We ran HSE06 hybrid DFT on Co1 Pt3 [#221] and found that its net moment is 0.82 μB per atom. In experiments on it, the saturation moment per atom is 0.7 μB.
When the (101) surface of Co2ZnAl3 [P4/mmm] (10.9 Å film) is calculated with optB86b-vdW, the net moment is 0.07 μB per atom.
We ran DFT (PBEsol) on the L21 TiFe2Al(110) surface (8.1 Å film) and found that its net moment is 0.40 μB per atom.
We ran OFR2 on MgCr5Se8 [F-43m] and found that its net moment is 1.14 μB per atom.
When the Co2 Fe2 Ni1 Pt1(10-10) surface [#164] (7.0 Å film) is calculated with BEEF-vdW (remark: doubtful: the cells may differ in a second way, such as a distortion that only some of them made, so their differences needn't come from the stated change), the net moment is 1.63 μB per atom.
When the Al4 Co1 Rh5(110) surface [#123] (6.3 Å film) is calculated with N12, the net moment is 0.29 μB per atom.
When P1 S1 U1 [#129] is calculated with PBEsol+D4, the net moment is 0.65 μB per atom. Experiment gives it a saturation moment per atom of 0.3433 μB (single crystal, 20 K, vibrating-sample magnetometry).
We ran r2SCAN+D3(BJ) on the H2 O5 V2(100) surface [#12] (17.9 Å film) and found that its net moment is 0.22 μB per atom.
When Nb2VS6 [P-31m] is calculated with LDA+SOC, the net moment is 0.12 μB per atom.
When the (100) surface of U2Pt2In [P4/mbm] (7.7 Å film) is calculated with PBEsol+SOC (remark: not the ground state), the net moment is 0.80 μB per atom.
We ran HSE06 hybrid DFT on the Fe4 Mn1 Ni1(010) surface [#38] (5.7 Å film) and found that its net moment is 2.83 μB per atom.
We ran DFT (PBEsol) on the Fe6 Ge6 Mg1(10-11) surface [#191] (7.5 Å film) and found that its net moment is 0.72 μB per atom.